| crystal | space group | case | measured | method | remark | result |
|---|---|---|---|---|---|---|
| InGaAl2N4 | P-6m2, no. 187 | P = 2 GPa | - | r²SCAN | - | a 3.445 angstrom; c-axis lattice parameter 8.906 angstrom; ρ 5.342 g/cc; mean distance to the closest neighbouring atom 1.989 angstrom; shortest In–X distance (X in the first shell) 1.989 angstrom; first-shell In bond distance (max.) 1.989 angstrom |
| HfTi2VO8 | Pmmm, no. 47 | uniaxial strain ∥ [001]: -2% | - | GGA-PBEsol | - | a 3.036 angstrom; b-axis lattice constant 6.514 angstrom; c-axis lattice parameter 6.413 angstrom; ρ 5.934 g/cc; mean distance to the closest neighbouring atom 1.942 angstrom; shortest O–X distance (X in the first shell) 1.916 angstrom |
| TiSnSe4 | P2/m, no. 10 | under biaxial strain of -3% in the (100) plane | - | r2SCAN+D3(BJ) | - | a 6.247 angstrom; b-axis lattice constant 3.571 angstrom; c-axis lattice parameter 6.355 angstrom; ρ 5.651 g/cc; mean distance to the closest neighbouring atom 2.580 angstrom; shortest Sn–X distance (X in the first shell) 2.661 angstrom |
| Mn2AuIn | P4/mmm, no. 123 | under biaxial strain of -1% in the (110) plane | - | GGA-PBE | - | a 3.410 angstrom; c-axis lattice parameter 5.861 angstrom; ρ 10.28 g/cc; mean distance to the closest neighbouring atom 2.756 angstrom; shortest In–X distance (X in the first shell) 2.866 angstrom; first-shell In bond distance (max.) 2.931 angstrom |
| Mg2SO | P4/mmm | +1% biaxial strain in the (001) plane | - | GGA-PBEsol | - | a 3.435 angstrom; c-axis lattice parameter 4.732 angstrom; ρ 2.874 g/cc; mean distance to the closest neighbouring atom 2.366 angstrom; shortest S–X distance (X in the first shell) 2.366 angstrom; first-shell S bond distance (max.) 2.429 angstrom |
| InBP2 | R3m | +2.4% biaxial strain in the (0001) plane | - | GGA-PBE | - | a 3.771 angstrom; c-axis lattice parameter 18.74 angstrom; ρ 4.048 g/cc; mean distance to the closest neighbouring atom 2.151 angstrom; shortest P–X distance (X in the first shell) 1.940 angstrom; first-shell P bond distance (max.) 2.259 angstrom |
| wurtzite ZnSe | - | under biaxial strain of +3% in the (0001) plane | unstrained ZnSe (wurtzite, P63mc): a = 3.98, c = 6.53 Å, density 5.26 g/cm³ (300 K) | GGA-PBEsol | - | a 4.099 angstrom; c-axis lattice parameter 6.423 angstrom; ρ 5.129 g/cc; mean distance to the closest neighbouring atom 2.454 angstrom; shortest Zn–X distance (X in the first shell) 2.454 angstrom; first-shell Zn bond distance (max.) 2.485 angstrom |
| PtMoTe4 | P2/m, no. 10 | P = 1 GPa | - | rev-vdW-DF2 | - | a 5.727 angstrom; b-axis lattice constant 3.734 angstrom; c-axis lattice parameter 7.105 angstrom; ρ 8.766 g/cc; mean distance to the closest neighbouring atom 2.709 angstrom; average distance from the Te site to its 3 nearest neighbors 2.722 angstrom |
| Ba2OBr2 | Cmmm | - | - | GGA-PBE | - | a 5.641 angstrom; b-axis lattice constant 15.03 angstrom; c-axis lattice parameter 3.780 angstrom; ρ 4.668 g/cc; mean distance to the closest neighbouring atom 2.957 angstrom |
| YScV2Si4S4 | I4mm, no. 107 | under biaxial strain of +2.4% in the (001) plane | - | r²SCAN | - | a 5.046 angstrom; c-axis lattice parameter 15.66 angstrom; ρ 3.966 g/cc; mean distance to the closest neighbouring atom 2.586 angstrom; shortest Si–X distance (X in the first shell) 2.508 angstrom; first-shell Si bond distance (max.) 2.635 angstrom |
| Ge4S2SeTe | Pm, no. 6 | under biaxial strain of -1% in the (001) plane | - | rev-vdW-DF2 | doubtful | a 4.434 angstrom; first-shell Te bond distance (max.) 3.388 angstrom |
| NbRu | P4/mmm | +1% uniaxial strain along [110] | unstrained NbRu (P4/mmm): a = 3, c = 3.38 Å (diffraction) | GGA-PBEsol | - | a 3.038 angstrom; c-axis lattice parameter 3.356 angstrom; ρ 10.40 g/cc; mean distance to the closest neighbouring atom 2.713 angstrom; shortest Ru–X distance (X in the first shell) 2.713 angstrom; first-shell Ru bond distance (max.) 3.356 angstrom |
| ordered Hf0.25Zr0.75Se2 | C2/m, no. 12 | - | - | r²SCAN | - | a 16.27 angstrom; b-axis lattice constant 3.857 angstrom; c-axis lattice parameter 12.15 angstrom; ρ 5.755 g/cc; mean distance to the closest neighbouring atom 2.677 angstrom; conventional unit cell angle β 124.9 ° |
| CdIn2Se4 | P-42m, no. 111 | under biaxial strain of -0.5% in the (001) plane | unstrained CdIn2Se4 (P-42m): density 5.54 g/cm³ (direct experimental density, not x-ray); unstrained CdIn2Se4 (α, P-42m): a = 5.81, c = 5.81 Å (300 K) | r²SCAN | - | a 5.807 angstrom; c-axis lattice parameter 6.065 angstrom; ρ 5.343 g/cc; mean distance to the closest neighbouring atom 2.616 angstrom; shortest Cd–X distance (X in the first shell) 2.659 angstrom; first-shell Cd bond distance (max.) 2.659 angstrom |
| WO2Br2 | Pmma | +1% uniaxial strain along [100] | - | rev-vdW-DF2 | - | a 7.620 angstrom; b-axis lattice constant 8.550 angstrom; c-axis lattice parameter 3.862 angstrom; ρ 4.959 g/cc; mean distance to the closest neighbouring atom 2.091 angstrom; shortest O–X distance (X in the first shell) 1.794 angstrom |
| L10 TiGa | P4/mmm | -2.4% uniaxial strain along [001] | - | GGA-PBE | - | a 2.839 angstrom; c-axis lattice parameter 3.877 angstrom; ρ 6.248 g/cc; mean distance to the closest neighbouring atom 2.791 angstrom; shortest Ti–X distance (X in the first shell) 2.791 angstrom; first-shell Ti bond distance (max.) 2.839 angstrom |